DFT results

CuGaSe2 (space group P3m1) was studied in LDA, where its density of states within about 0.2 eV of the Fermi energy equals 0.182 states/eV per atom and its average Fermi velocity equals 2.761 10⁵ m/s.
BaSrCdAs2 (space group Cmc21) was studied in PET-OMAD-S+D3(BJ) (machine-learned potential), where its bulk modulus equals 44 GPa.
Ga5P3Se3 (space group Pmm2) was studied in MACE-MPA-0 (machine-learned potential), where its formation energy from the elements equals -0.51 eV atom⁻¹.
Within r²SCAN, wurtzite BeO (biaxially strained by -0.75% in the (11-20) plane) is found to have an E_strain of 1.410 meV atom⁻¹ and a mean in-plane normal stress in the tension-positive convention of -3.895 GPa.
Ti4GePN2 (space group P-6m2) was studied in PET-OMat-S (machine-learned potential), where its shear modulus (VRH average) equals 95.22 GPa, its isotropic Young's modulus in the Voigt–Reuss–Hill (VRH) scheme equals 241.4 GPa, its C11 equals 268.1 GPa, its C12 equals 102.7 GPa, its C13 equals 135.7 GPa and its C33 equals 279.7 GPa.
Within GGA-PBEsol, BaK2Mo2O8 (space group R-3m) is found to have a shear modulus (VRH average) of 14.11 GPa, an isotropic Young's modulus in the Voigt–Reuss–Hill (VRH) scheme of 37.60 GPa, a C11 of 51.21 GPa, a C12 of 25.73 GPa and a C13 of 26.75 GPa.
Within LDA, SSe5W2Zr (space group P3m1) is found to have a density of states within about 0.2 eV of the Fermi energy of 0.349 states/eV per atom.
Within LDA, O2SSm2 (space group P-3m1) is found to have a total magnetic moment per atom of 2.00 μB per atom.
coesite (O2Si) (space group C2/c) was studied in non-SCC DFTB (tight binding), where its atomic volume equals 11.0 Å³ per atom. Measurements on O2Si (C2/c) find a volume of 11.38 Å³/atom (diffraction).
Within GGA-PBEsol, AsGa5PSb3 (space group Imm2) is found to have a lowest zone-center optical phonon frequency (negative if imaginary) of 44.75 cm^-1, an average lattice thermal conductivity at 300 K of 14.08 W/m·K and an average lattice thermal conductivity of the isotopically pure crystal at 300 K of 14.29 W/m·K.
Within r²SCAN, BaO4S (space group I41/amd) (remark: doubtful) is found to have a hole eff. mass (directional harmonic avg.) of 5.483 m_e.
Within r²SCAN, half-Heusler BiCoHf (space group F-43m) is found to have a formation energy from the elements of -0.33 eV atom⁻¹.
Within MS2, half-Heusler AsIrTi is found to have an atomic volume of 16.9 Å³ per atom.
CdMg2Te5Zn2 (space group R3m) was studied in PET-MAD-S 1.6 (machine-learned potential), where its lowest zone-center optical phonon frequency (negative if imaginary) equals 19.98 cm^-1.
O1-NiO2 (space group P-3m1) (+2.4% shear strain between [1-100] and [0001]) was studied in rVV10 (remark: doubtful: it relaxed to a cell whose proportions differ from the given one's by over 8%), where its lowest zone-center optical phonon frequency (negative if imaginary) equals 471.4 cm^-1.
Within r²SCAN, At2KRbSe6 (space group R3) (remark: without LO-TO splitting) is found to have a top zone-centre optical mode of 267 cm^-1.
Within rVV10, Sn3S5Te (space group P31m) is found to have a formation energy from the elements of -0.41 eV atom⁻¹.
MgO4Se (space group Pmn21) was studied in r²SCAN, where its unit-cell parameter a equals 5.985 Å, its lattice parameter b equals 4.923 Å, its unit cell dimension c equals 4.786 Å, its volumetric mass density equals 3.939 g/cm^3 and its mean nearest-neighbor separation equals 1.710 Å.
Within r²SCAN, AlBP2 (space group P3m1) (at 1.5 GPa) is found to have a volume change of -1.327 %.
At4Ba4Cl3F (space group I-42m) was studied in rVV10, where its lowest zone-center optical phonon frequency (negative if imaginary) equals 29.32 cm^-1.
CoGe4Pd (space group R-3m) (biaxially strained by -3% in the (0001) plane) was studied in r²SCAN, where its ε_zz (z normal to the (0001) plane) equals 5.085 %.
Within GGA-PBEsol, CuHfZr2 (space group P4/mmm) (+1.6% biaxial strain in (001), no Poisson relaxation) (remark: without LO-TO splitting) is found to have a top zone-centre optical mode of 171 cm^-1.
Within AK13, Rb2NaLiZn2O4 (space group Cm) (remark: doubtful) is found to have a hole eff. mass (directional harmonic avg.) of 1.950 m_e.
Ag2HgSiS2Se2 (space group Fmm2) was studied in PET-OMAD-S (machine-learned potential), where its bulk modulus equals 58 GPa.